DFT results

Mg3ZnGe2O8 (space group #164) was studied in hybrid DFT (HSE06), where its computed smallest direct gap equals 5.091 eV.
Nb2MoO8 (space group #1) ((001) plane strained biaxially by +0.8%) was studied in DFT (LDA), where its computed smallest direct gap equals 2.159 eV.
Within SCAN+rVV10, Mg2SiGeO6 (space group #12) is found to have a computed smallest direct gap of 4.485 eV.
Sr3CaO4 (space group Pm-3m) (-0.5% uniaxial strain along [001]) was studied in hybrid DFT (HSE06), where its computed smallest direct gap equals 4.810 eV, its energy relative to the unstrained cell equals 0.255 meV/atom and its uniaxial stress, positive in tension equals -0.836 GPa.
Experimentally, unstrained La3TaO7 (orthorhombic weberite, Cmcm) has a band gap of 4.6 eV. weberite-type La3TaO7 (space group #63) (-2% uniaxial deformation along [010]) was studied in BLYP, where its computed smallest direct gap equals 3.611 eV.
Within hybrid DFT (HSE06), CuBiZrS4 (space group Imma) is found to have a computed smallest direct gap of 1.171 eV.
CsRbH2I4 (space group #97) was studied in r²SCAN0+SOC, where its computed smallest direct gap equals 5.423 eV.
InGa5B2P8 (space group #160) was studied in r²SCAN+SOC, where its computed smallest direct gap equals 0.214 eV.
Within HSE06+D3(BJ), VMoNbS6 (space group #8) ((001) plane strained biaxially by +2%) (remark: doubtful) is found to have a computed smallest direct gap of 0.270 eV.
RuGa2 (space group #70) (+2% (100) biaxial strain, out-of-plane dimension fixed) was studied in hybrid DFT (HSE06), where its computed smallest direct gap equals 1.454 eV, its energy relative to the unstrained cell equals 15.04 meV/atom and its mean in-plane stress, positive in tension equals 8.220 GPa.
Within LAK, Cs2SrCaI2Br4 (space group #139) is found to have a computed smallest direct gap of 4.609 eV.
InPOS3 (space group #1) was studied in DFT (r2SCAN), where its computed smallest direct gap equals 3.071 eV.
Within LC-ωPBE, ordered Ge0.25Si0.75 (space group #122) (+3% uniaxial deformation along [100]) is found to have a computed smallest direct gap of 5.096 eV, an energy relative to the unstrained cell of 8.356 meV/atom and a uniaxial stress, positive in tension of 4.551 GPa.
In experiments on Cd0.25Zn0.75Se (alloy, F-43m), the band gap is 2.46 eV (film, 15 K, photoluminescence). ordered Cd0.25Zn0.75Se (space group #160) ((11-20) plane strained biaxially by +1.2%) was studied in hybrid DFT (HSE06), where its computed smallest direct gap equals 1.728 eV, its energy relative to the unstrained cell equals 2.365 meV/atom and its mean in-plane stress, positive in tension equals 1.276 GPa.
In the lab, Ga2S3 (Cc) shows a band gap of 2.8 eV. Ga2S3 (space group #44) was studied in PBE0, where its computed smallest direct gap equals 3.449 eV.
Within LAK, Sb4SSeTe4 (space group Pm) is found to have a computed smallest direct gap of 0.588 eV.
As measured, unstrained CdP2 (P43212) has a band gap of 2.02 eV (single crystal, 293 K). CdP2 (space group Pna21) (-1.2% biaxial strain in the (001) plane) was studied in hybrid DFT (HSE06), where its computed smallest direct gap equals 2.377 eV, its energy relative to the unstrained cell equals 2.287 meV/atom and its mean in-plane stress, positive in tension equals -1.312 GPa.
Within DD-RSH-CAM, Ruddlesden-Popper Ba2ZrO4 (space group I4/mmm) is found to have a computed smallest direct gap of 6.042 eV.
HgGaBr (space group #156) (cell parameters taken from HgGaCl) was studied in hybrid DFT (HSE06) (remark: doubtful: the gap is so narrow that the bands may be crossed or inverted), where its computed smallest direct gap equals 1.723 eV.
RbMgN3O6 (space group #146) was studied in hybrid DFT (HSE06), where its computed smallest direct gap equals 4.662 eV.
Within hybrid DFT (HSE06), RbTlO2 (space group #160) (cell parameters taken from KTlO2) is found to have a computed smallest direct gap of 2.430 eV.
Within DFT (LDA), HgGa4P4S (space group #160) is found to have a computed smallest direct gap of 1.017 eV.
In the lab, unstrained SiO2 (P42/mnm) shows an optical gap of 8.75 eV (single crystal, 290 K, optical absorption threshold). SiO2 (space group #14) ((001) plane strained biaxially by -2.4%) was studied in hybrid DFT (HSE06), where its computed smallest direct gap equals 7.638 eV.
AuAsO2 (space group #11) (+1.6% (001) biaxial strain, out-of-plane dimension fixed) was studied in hybrid DFT (HSE06), where its computed smallest direct gap equals 2.833 eV.
MgCdSSe (space group #26) was studied in DD-RSH-CAM, where its computed smallest direct gap equals 3.511 eV.
Within ωB97X, NBrCl (space group #2) ((100) plane strained biaxially by +2.4%) is found to have a computed smallest direct gap of 8.197 eV.
Cd4Pb2Se5Te (space group #156) (under 0.5 GPa) was studied in evGW0@r²SCAN, where its computed smallest direct gap equals 1.220 eV.
Rb2H2S (space group #15) (cell parameters taken from K2H2S) was studied in DFT (PBEsol), where its computed smallest direct gap equals 3.568 eV.
MgZnSeTe (space group R3m) was studied in DD-r²SCANH, where its computed smallest direct gap equals 3.076 eV.
Within hybrid DFT (HSE06), RaSrSTe (space group R3m) (+3% uniaxial strain along [0001]) is found to have a computed smallest direct gap of 2.875 eV.
CsAg2F3 (space group #71) was studied in GW (G₀W₀@r²SCAN), where its computed smallest direct gap equals 3.847 eV.
K3TaS2Se2 (space group #42) (cell parameters taken from Rb3TaS2Se2) was studied in hybrid DFT (HSE06), where its computed smallest direct gap equals 3.198 eV.